DFT results

1. monoclinic ordered MoSSe0.5Te0.5 (space group Cm, #8), (100) plane strained biaxially by +2%, remaining dimensions unchanged: HSEsol calculated minimum vertical band gap 1.556 eV
2. rhombohedral ordered Mg0.2Cd0.8S (space group R3m, #160): rev-vdW-DF2 hole effective mass (harmonic mean over directions) 0.367 mₑ
3. Rb2PdF2I2 (space group Pmm2): DD-RSH-CAM calculated VBM–CBM gap 3.34 eV
4. NaCl-type rubidium hydride: DFT (r2SCAN) compression modulus 12 GPa; vs expt.: bulk modulus = 10 GPa (powder, high-pressure X-ray diffraction)
5. double perovskite NaLa2TaO6, -0.8% (010) biaxial strain: hybrid DFT (HSE06) calculated minimum vertical band gap 5.880 eV, E_strain 0.922 meV atom⁻¹, ⟨σ∥⟩ (tension positive) -1.348 GPa
6. tetragonal Li2LaAlO4 (space group I-42m, #121), (110) plane strained biaxially by +2.4%, remaining dimensions unchanged: r2SCAN+D3(BJ) calculated minimum vertical band gap 5.344 eV
7. monoclinic Cs4AuAgAs2 (space group C2/m, #12): PET-MAD-S 1.6 (machine-learned potential) compression modulus 18 GPa
8. Mg3CdTeS3 (space group R3m): SCAN+rVV10 calculated minimum vertical band gap 2.046 eV
9. rhombohedral BiTlF6 (space group R-3, #148), +1.2% (10-10) biaxial strain: DFT (PBEsol) (remark: without LO-TO splitting) highest-frequency Γ mode without LO–TO splitting 503 1/cm
10. tetragonal hafnium oxide: DFT (r2SCAN) static dielectric constant ε0 120.9; vs expt.: HfO2 (phase not stated): static permittivity = 25 (gate dielectric)
11. rhombohedral Fe3Mo3Ge2 (space group R32, #155): DFT-LDA N(E) within ~0.4 eV of EF 1.095 states/eV per atom, near-EF spin polarization 0.51 %, largest on-site spin moment 1.045 μ_B
12. tetragonal ordered W0.5Mo0.5Si1.75Ge0.25 (space group I4mm, #107), P = 1.5 GPa: DFT (r2SCAN) lattice parameter a 4.545 Å, c-axis length 15.69 Å, ρ_calc 8.495 g/cm3, ⟨dNN⟩ 2.587 Å, shortest Ge nearest-neighbour distance 2.608 Å, longest Ge–neighbour distance in the first coordination sphere 2.656 Å